Computed values

K2Mn(SO4)2·2H2O (space group P-1, No. 2) was studied in r2SCAN, where its a-axis length equals 6.538 angstrom, its unit-cell edge length b equals 7.307 angstrom, its length of lattice vector c equals 10.673 angstrom, its interaxial angle alpha equals 72.73 degrees, its interaxial angle β equals 74.03 degrees and its γ equals 69.87 degrees. kesterite-type Cu2ZnGeSe4 was studied in r2SCAN-L, where its a-axis length equals 5.626 angstrom and its length of lattice vector c equals 11.158 angstrom. Measurements on it find a = 5.61 Å (X-ray diffraction). heazlewoodite (Ni3S2) was studied in BLYP, where its a-axis length equals 5.851 angstrom and its length of lattice vector c equals 7.309 angstrom. Experiment gives it a = 5.746, c = 7.134 Å (heazelwoodite, rhombohedral). Within RPBE, C (space group Fd-3m) is found to have an a-axis length of 3.589 angstrom. As measured, C (Fd-3m) has a = 3.567 Å (diamond, natural diamond). Within PBE, Ni3Ti-type TiPd3 is found to have an a-axis length of 5.551 angstrom and a length of lattice vector c of 9.066 angstrom. As measured, it has a = 5.489, c = 8.964 Å. Within SCAN, B20 RuGe (space group P2_13, No. 198) is found to have an a-axis length of 4.829 angstrom. Measurements on RuGe (P213) find a = 4.846 Å (FeSi type, x-ray diffraction). Within RPBE, Rb3Ti3O(PO4)3(P2O7) (space group Pca2_1, No. 29) is found to have an a-axis length of 18.904 angstrom, a unit-cell edge length b of 6.428 angstrom and a length of lattice vector c of 15.256 angstrom. Measurements on Rb3Ti3O(PO4)3(P2O7) (Pca21) find a = 18.297, b = 6.304, c = 14.794 Å (orthorhombic, single crystal, 296.15 K, single-crystal XRD, on the paper's own axes). Within rev-vdW-DF2, Nb2AlC MAX phase (space group P63/mmc) is found to have an a-axis length of 3.108 angstrom and a length of lattice vector c of 13.888 angstrom. In experiments on Nb2AlC (P63/mmc), a = 3.106 Å (powder, X-ray diffraction). gray As (space group R-3m) was studied in LAK (remark: it relaxed far from the starting structure), where its a-axis length equals 3.648 angstrom and its length of lattice vector c equals 15.305 angstrom. Measurements on it find a = 3.76, c = 10.555 Å (powder, 298 K). HfAu3 (space group Pmmn, No. 59) was studied in revTPSS, where its a-axis length equals 4.777 angstrom, its unit-cell edge length b equals 5.988 angstrom and its length of lattice vector c equals 4.899 angstrom. B31 RhGe was studied in rev-vdW-DF2, where its a-axis length equals 5.677 angstrom, its unit-cell edge length b equals 3.349 angstrom and its length of lattice vector c equals 6.422 angstrom. In the lab, it shows a = 5.7, b = 3.25, c = 6.48 Å (diffraction, on the paper's own axes). Within revPBE+D3, TeI4 (space group I4_1/amd, No. 141) is found to have an a-axis length of 16.655 angstrom and a length of lattice vector c of 11.584 angstrom. In experiments on TeI4 (I41/amd), a = 16.12, c = 11.2 Å (tetragonal, X-ray diffraction). Within r2SCAN0, beta-Ga2O3 (space group C2/m, No. 12) is found to have an a-axis length of 12.168 angstrom, a unit-cell edge length b of 3.017 angstrom, a length of lattice vector c of 5.770 angstrom and an interaxial angle β of 103.87 degrees. Measurements on Ga2O3 (C2/m) find a = 12.226, b = 3.039, c = 5.808 Å (295 K, powder X-ray diffraction, on the paper's own axes). Within HSEsol, spinel MnCr2S4 (space group Fd-3m, No. 227) is found to have an a-axis length of 10.053 angstrom. Measurements on it find a = 10.129 Å (spinel). CoGa3 (space group P42/mnm) was studied in r2SCAN+D3, where its a-axis length equals 6.153 angstrom and its length of lattice vector c equals 6.357 angstrom. Experiment gives it a = 6.26, c = 6.48 Å (CoGa3 type, tP16). α-KNO3 (space group Pnma) was studied in r2SCAN, where its a-axis length equals 6.226 angstrom, its unit-cell edge length b equals 5.421 angstrom and its length of lattice vector c equals 9.198 angstrom. In the lab, KNO3 (Pnma) shows a = 5.41 Å (oP20, on the paper's own axes). Within PBE+U, srebrodolskite (Ca2Fe2O5) is found to have an a-axis length of 5.523 angstrom, a unit-cell edge length b of 14.809 angstrom and a length of lattice vector c of 5.629 angstrom. Measurements on it find a = 5.425, b = 14.769, c = 5.598 Å (diffraction, on the paper's own axes). Within RPBE, spinel ZnGa2O4 (space group Fd-3m, No. 227) is found to have an a-axis length of 8.528 angstrom. Experiment gives it a = 8.334 Å (cubic normal spinel). LaAl (space group Cmcm) was studied in PBEsol, where its a-axis length equals 9.365 angstrom, its unit-cell edge length b equals 7.683 angstrom and its length of lattice vector c equals 5.658 angstrom. Within revTPSS, La3CuGeSe7 (space group P6_3, No. 173) is found to have an a-axis length of 10.731 angstrom and a length of lattice vector c of 6.142 angstrom. Experimentally, La3CuGeSe7 (P63) has a = 10.725, c = 6.133 Å (diffraction). Ti2AlN MAX phase was studied in HSE06+D3, where its a-axis length equals 2.919 angstrom and its length of lattice vector c equals 13.360 angstrom. When Ti2AlN (P63/mmc) is measured, a = 2.98, c = 13.61 Å (MAX phase). Within RPBE, SrMgSnSe4 (space group Fdd2, No. 43) is found to have an a-axis length of 22.525 angstrom, a unit-cell edge length b of 22.793 angstrom and a length of lattice vector c of 13.734 angstrom. Experimentally, SrMgSnSe4 (Fdd2) has a = 21.76, b = 21.858, c = 13.406 Å (293 K, diffraction, on the paper's own axes). W5Si3-type Cr5Si3 was studied in revTPSS, where its a-axis length equals 9.000 angstrom and its length of lattice vector c equals 4.531 angstrom. Measurements on Cr5Si3 (I4/mcm) find a = 9.19 Å (tI32). Within revPBE, YCd4O(BO3)3 (space group Cm, No. 8) is found to have an a-axis length of 8.091 angstrom, a unit-cell edge length b of 16.105 angstrom, a length of lattice vector c of 3.556 angstrom and an interaxial angle β of 100.56 degrees. Within PBE+D3, chalcopyrite ZnGeAs2 is found to have an a-axis length of 5.671 angstrom and a length of lattice vector c of 11.208 angstrom. Experimentally, ZnGeAs2 (I-42d) has a = 5.672, c = 11.153 Å (chalcopyrite, 298 K). ilmenite NaBiO3 (space group R-3) was studied in PBE0, where its a-axis length equals 5.560 angstrom and its length of lattice vector c equals 16.093 angstrom. When NaBiO3 (R-3) is measured, a = 5.567, c = 15.989 Å (ilmenite, powder neutron diffraction). YbTe (space group Fm-3m) was studied in PBE, where its a-axis length equals 6.301 angstrom. In experiments on YbTe (Fm-3m), a = 6.36 Å. Within SCAN, orthorhombic ZnSb (space group Pbca, No. 61) is found to have an a-axis length of 6.158 angstrom, a unit-cell edge length b of 7.679 angstrom and a length of lattice vector c of 8.090 angstrom. Experimentally, it has a = 6.162 Å (orthorhombic ZnSb, single crystal, 9 K, single-crystal XRD, on the paper's own axes). FeSi-type PdGa was studied in r2SCAN+rVV10, where its a-axis length equals 4.884 angstrom. Measurements on PdGa (P213) find a = 4.89 Å (FeSi type). Hg3Se2Br2 (space group C2/m, No. 12) was studied in PBEsol, where its a-axis length equals 17.371 angstrom, its unit-cell edge length b equals 9.349 angstrom, its length of lattice vector c equals 9.947 angstrom and its interaxial angle β equals 90.90 degrees. When it is measured, a = 17.529, b = 9.408, c = 9.775 Å (on the paper's own axes). LaVI5O16 (space group P2_1/c, No. 14) was studied in BLYP, where its a-axis length equals 7.856 angstrom, its unit-cell edge length b equals 18.687 angstrom, its length of lattice vector c equals 13.050 angstrom and its interaxial angle β equals 124.24 degrees. Within LDA, β-UO3 (space group P21) (remark: it relaxed far from the starting structure) is found to have an a-axis length of 3.979 angstrom, a unit-cell edge length b of 14.067 angstrom, a length of lattice vector c of 9.947 angstrom and an interaxial angle β of 99.18 degrees.